DFT results

r2SCAN+rVV10 gives Cs2AuP (Cmcm) (remark: without LO-TO splitting) a highest Γ-point phonon frequency of 302 cm-1.

r2SCAN predicts that rhombohedral SrBaNF (R3m, no. 160) (remark: without LO-TO splitting) has a highest Γ-point phonon frequency of 421 cm-1.

PBEsol gives ScTiTaO6 (C2/m) (remark: without LO-TO splitting) a highest Γ-point phonon frequency of 825 cm-1.

r2SCAN+rVV10 predicts that monoclinic mercuric iodate (Hg(IO3)2) (P2_1, no. 4) (remark: without LO-TO splitting) has a highest Γ-point phonon frequency of 799 cm-1.

r2SCAN+rVV10 predicts that tetragonal Ga2NiSe4 (I4/m, no. 87) (remark: without LO-TO splitting) has a highest Γ-point phonon frequency of 290 cm-1.

In experiments on SnO2 (rutile, P42/mnm), the highest zone-centre phonon is 776 cm⁻¹ (B2g Raman). r2SCAN+rVV10 predicts that monoclinic tin dioxide (SnO2) (C2/m, no. 12) (remark: without LO-TO splitting) has a highest Γ-point phonon frequency of 772 cm-1.

r2SCAN predicts that monoclinic Ba4O5 (Pm, no. 6) (remark: without LO-TO splitting) has a highest Γ-point phonon frequency of 927 cm-1.

Experiment gives ZnS (F-43m) a highest zone-centre phonon of 276.9 cm⁻¹ (inelastic neutron scattering at room temperature). r2SCAN predicts that 2H-zinc sulphide (remark: without LO-TO splitting) has a highest Γ-point phonon frequency of 339 cm-1.

r2SCAN+rVV10 predicts that tetragonal SnCaS2 (I4_1/amd, no. 141) (remark: without LO-TO splitting) has a highest Γ-point phonon frequency of 234 cm-1.

r2SCAN gives Zr2TiGeO8 (Cmm2) (remark: without LO-TO splitting) a highest Γ-point phonon frequency of 802 cm-1.

r2SCAN+rVV10 gives rhombohedral SrAl2O7B2 (R-3c, no. 167) (remark: without LO-TO splitting) a highest Γ-point phonon frequency of 1291 cm-1.

r2SCAN+rVV10 gives K3BAs2 (C2/c) (remark: without LO-TO splitting) a highest Γ-point phonon frequency of 1000 cm-1.